TiNiCo4 (space group F-43m); PBEsol; DOS within ~0.2 eV of EF 1.562 states/eV per atom; spin polarization near the Fermi level -69.53 %; max. atomic spin moment ms 1.353 μ_B
LaSeCl (space group Pmmn); r²SCAN+D3(BJ); harmonic mean of the directional hole effective masses 0.701 mₑ
RbLiCdS2 (space group I-4m2); M06-SX; calculated energy band gap 3.2 eV
BeSe (space group P-3m1), on the lattice of BeS; rev-vdW-DF2; calculated minimum direct energy gap 3.996 eV [experimental value: unstrained BeSe (zincblende, F-43m): smallest direct gap 5.5 eV (direct gap at zone centre)]
Li4MgZn3As4 (space group P-43m); MN12-L; effective mass of electrons 0.21 mₑ
Ti6BSi2 (space group P-62m); OFR2; DOS within ~0.2 eV of EF 0.670 states/eV per atom
W4Mo (space group C2/m); PET-OMAD-S (machine-learned potential); E_f 0.0 eV per atom
Be2ZnHgSe4 (space group I-4); PBEsol; static relative permittivity 12
GaAl6As5Sb2 (space group R3m); PBEsol; V/N 25 Å³/atom
WP2 (space group Cmc21), +2% biaxial strain in the (100) plane; mTASK; DOS within ~0.2 eV of EF 0.144 states/eV per atom
InGa3P3As (space group R3m), -1.5% biaxial strain parallel to (0001), zero out-of-plane strain; HSE06; frequency of the lowest Γ-point optical mode (negative values denote imaginary frequencies) 46.31 cm^-1
ZnTe (space group P-3m1); rev-vdW-DF2; calculated energy band gap 0.7 eV [experimental value: ZnTe (F-43m): band gap 2.26 eV]